{"compound": "cubic cesium iodide", "system": "-2.4% isotropic strain within the (110) plane", "method": "PBE", "remark": "without LO-TO splitting", "top zone-centre optical mode [cm-1]": 60, "measured": "unstrained CsI (Pm-3m): highest zone-centre phonon = 63.7 cm⁻¹ (give or take 1.7)"}